Computed values

YAl2Si2 (P-3m1) by PBEsol → atomic volume 19.6 Å3/atom [experiment: volume 20.06 Å³/atom (diffraction)]
Ti2NbCN2 (I4/mmm), on the lattice of Ti2VCN2 by PBEsol → electrical resistivity at 300 K 10.9 micro-ohm cm
KSnP (P6_3mc) by rev-vdW-DF2 → electron band mass 0.13 m0
delafossite copper(I) gallium oxide (R-3m) by PBEsol → atomic volume 10.9 Å3/atom [experiment: volume 11.32 Å³/atom (diffraction)]
BeZnS2 (P-4m2) by PW91 → directionally averaged hole effective mass (harmonic mean) 0.446 m0
caesium auride (CsAu) (Pm-3m), -3.6% [001] uniaxial strain by PBE+D3(BJ) → electron band mass 0.24 m0
B1 barium monoselenide by WC → electron band mass 0.40 m0
InAl3Sb4 (R3m) by PET-OMAD-S (machine-learned potential) (remark: without LO-TO splitting) → top zone-centre optical mode 323 cm⁻¹
ScInN2 (P-4m2), +0.5% biaxial strain in the (001) plane by PBEsol → longitudinal acoustic velocity (polycrystalline average) 6.136 km/s, aggregate shear-wave velocity V_S 2.898 km/s, Debye temperature Θ_D from the average sound velocity 395.6 K
tetragonal platinous sulfide, -3% biaxial strain parallel to (001) by PET-OMat-S (machine-learned potential) → atomic volume 18.4 Å3/atom [experiment: unstrained PtS (P42/mmc): volume 18.36 Å³/atom (diffraction)]
CaF2-type nickel disilicide, at 4 GPa by PBEsol (remark: without LO-TO splitting) → top zone-centre optical mode 346 cm⁻¹
aluminium (Al) (I4_1/amd) by r²SCAN → atomic volume 18.8 Å3/atom [experiment: Al (Fm-3m): volume 16.60 Å³/atom (diffraction)]